Calculated properties

| formula | symmetry | system | functional | calculated band gap [eV] | expt. |
|---|---|---|---|---|---|
| WSeS (tungsten sulfide selenide) | P$\bar{6}$m2, hexagonal | superlattice with 2/2 periodicity | GGA-PBEsol | 0.8 | WSeS (P3m1): optical gap = 1.9 eV (film, 1 layer, 0 K, photoluminescence) |
| SnTiSe$_{4}$ | P222$_{1}$, orthorhombic | superlattice with 2/2 periodicity | LAK | 1.3 | - |
| Al$_{2}$VHfSb$_{2}$ | F222, orthorhombic | - | r²SCAN | 0.0 | - |
| Cd$_{2}$Mn$_{2}$AsPI$_{2}$ | P3m1, trigonal | superlattice with 1/1 periodicity | GGA-PBE | 0.0 | - |
| Ga2SeS | - | sheet | r²SCAN+rVV10 | 2.7 | - |
| GaInNAs | P3m1, trigonal | - | PBE+D3+SOC | 0.0 | - |
| WTeO$_{6}$ | R$\bar{3}$, rhombohedral | superlattice with 1/1 periodicity | r²SCANh | 3.1 | - |
| Pt$_{2}$CoFeB$_{4}$ | Pm, monoclinic | - | DFT-LDA | 0.0 | - |
| ordered MoS$_{1.5}$Se$_{0.5}$ | P3m1, trigonal | - | HSE06@PBE | 1.2 | MoS1.5Se0.5 (alloy, P63/mmc): optical gap = 1.79 eV (1 layer, photoluminescence) |
| W$_{2}$Mo$_{2}$S$_{4}$Se$_{3}$Te | Pm, monoclinic | superlattice with 1/1 periodicity | r²SCAN+D3(BJ) | 0.9 | - |
| TiSe (titanium(II) selenide) | Pnma, orthorhombic | - | GGA-PBEsol | 0.0 | - |
| Au$_{6}$Rb$_{2}$P$_{2}$IBr | P3m1, trigonal | superlattice with 1/1 periodicity | GGA-PBE | 0.4 | - |
| ordered ZnS$_{0.5}$Se$_{0.5}$ | P$\bar{4}$m2, tetragonal | - | HSE06@PBE | 2.8 | - |
| Li2SeO3 | Cc | - | HSE06@PBE | 5.0 | - |
| CuAu-ordered GaAs$_{0.5}$P$_{0.5}$ | - | superlattice with 1/1 periodicity | GW (G0W0@PBE) | 1.6 | GaAs0.5P0.5 (alloy, F-43m): band gap = 2.0 eV (300 K) |
| TaNb5N6 | P-62m | - | r²SCAN | 0.0 | - |
| GaInSSe | - | two-dimensional structure, two monolayers in the same orientation, selenium above indium | r²SCAN+D3(BJ) | 1.7 | - |
| SnS$_{2}$ (stannic sulfide) | - | two-dimensional structure, 2L, θ = 180°, S atop S | HSEsol | 2.2 | - |
| wurtzite InN | P63mc | - | GGA-PBEsol | 0.0 | band gap = 0.7 eV (300 K, direct) |
| YScO$_{3}$ (yttrium orthoscandate) | P6$_{3}$/mmc, hexagonal | - | HSE | 4.9 | YScO3 (amorphous): band gap = 6.0 eV (film) |
| BiSb (bismuth antimonide) | P2/m, monoclinic | superlattice with 1/1 periodicity | HSE | 0.0 | - |
| Al$_{4}$LaBa | P6/mmm, hexagonal | - | r²SCAN | 0.0 | - |
| NiTc | P4/mmm, tetragonal | superlattice with 1/1 periodicity | GGA-PBE | 0.0 | - |
| LiScSeS | P-6m2 | 3 + 3 superlattice | HSE | 1.7 | - |